{"formula": "UAuNaS3", "sg": "Cmcm, No. 63", "xc": "r2SCAN", "electron effective mass along [100] [m₀]": 2.1, "effective mass of electrons along the crystallographic c axis [m₀]": 2.3, "m_e* along b [m₀]": 24}
{"formula": "InPbF4", "sg": "P-1, No. 2", "xc": "HSE06", "calculated E_g^dir [eV]": 3.75, "bandgap calculated with spin–orbit coupling (SOC) [eV]": 3.45, "calculated lowest direct energy gap with spin–orbit effects [eV]": 3.48}
{"formula": "K3Mn(AsO4)2", "sg": "C2/m", "xc": "HSE06", "largest sphere-integrated Mn moment magnitude [μ_B]": 3.42}
{"formula": "C12H14CoN4O6", "sg": "P-1, No. 2", "xc": "r²SCAN+rVV10", "mean atoms-in-molecules (AIM) charge on Co [e]": 1.44, "mean atoms-in-molecules (AIM) charge on C [e]": 0.66, "mean atoms-in-molecules (AIM) charge on O [e]": -1.26, "mean atoms-in-molecules (AIM) charge on N [e]": -1.29, "mean atoms-in-molecules (AIM) charge on H [e]": 0.24}
{"formula": "Sc5Ru4Sn", "sg": "P4/mmm", "xc": "r2SCAN", "imaginary part of the dielectric constant due to interband transitions at 0.5 eV": 64, "imaginary part of the dielectric constant due to interband transitions at 0.75 eV": 29, "imaginary part of the dielectric constant due to interband transitions at 1 eV": 20, "imaginary part of the dielectric constant due to interband transitions at 1.25 eV": 25, "imaginary part of the dielectric constant due to interband transitions at 1.5 eV": 20, "imaginary part of the dielectric constant due to interband transitions at 2 eV": 16}
{"formula": "CuS2", "sg": "C2/m, No. 12", "xc": "r2SCAN", "V/N [A^3/atom]": 17, "experiment": "CuS2 (P21): volume = 15.46 Å³/atom (293 K, diffraction)"}
{"formula": "La3MnAl3Sn2", "sg": "P-62m", "xc": "r2SCAN", "principal EFG component V_zz at the Sn site [×10²¹ V/m²]": -18.2, "EFG asymmetry parameter η at the Sn site": 0.00}
{"formula": "K3Sc2SbTe6", "sg": "C2/m", "xc": "HSE06", "calculated E_g^dir [eV]": 2.29, "bandgap calculated with spin–orbit coupling (SOC) [eV]": 2.03, "calculated lowest direct energy gap with spin–orbit effects [eV]": 2.13}